[r2SCAN] ordered Ge1.5Si1.5N4 (Pm, No. 6): unit-cell parameter a = 7.810 angstrom, unit cell dimension b = 2.993 angstrom, lattice constant c = 7.839 angstrom, density ρ = 4.328 g cm⁻³, average nearest-neighbor distance = 1.765 angstrom, cell angle beta (conventional cell) = 119.9 degrees
[PBEsol] GaSc2N3 (10-10) surface (P-3m1, No. 164), 5.4 Å film: electron affinity = 3.27 eV
[PBE] ZnMnTe2 (Pnnm, No. 58): density of states N(E) averaged over approximately E_F ± 0.4 eV = 0.613 states/eV per atom, spin polarisation of the electronic states near the Fermi level = -30.02 %, maximum local spin moment = 3.383 Bohr magnetons
[AM05] ordered In0.5Ga0.25Al0.25N (Pm, No. 6), substitutional zinc on the aluminum site, 1 in 4: calculated largest energy gap near the Fermi level = 0.683 eV, calculated occupied-unoccupied gap = 0.000 eV
[r²SCAN+rVV10] ordered Hf0.75Zr0.25S1.25Se0.75 (Pm, No. 6): m_h* (harmonic average over directions) = 0.316 mₑ
[LDA] diamond-cubic Ge (Fd-3m): cell volume per atom = 22.2 Å³/atom [experiment: volume 22.63 Å³/atom (diffraction)]
[PET-OMat-S (machine-learned potential)] ordered Sr0.5Ca0.5TiO3 (I-42m, No. 121): cell volume per atom = 11.9 Å³/atom
[GFN1-xTB (tight binding)] Mo2WNbS8 (Pmm2, No. 25): compression modulus = 55 GPa
[PBEsol] ordered MgSn0.5Si0.5N2 (100) surface (I-4, No. 82), 7.1 Å film: workfunction = 5.44 eV
[PW91] ScYN2, (110) thin film, about 10 Å thick ({100} on the underlying cubic axes): calculated lowest direct bandgap = 0.161 eV
[PBE+D3(BJ)] InGaSe2 (R3m): unit-cell parameter a = 3.888 angstrom, lattice constant c = 24.47 angstrom
[PBEsol] CuLaOSe (100) surface (P4/nmm, No. 129), 8.0 Å film: surface energy = 0.79 J/m2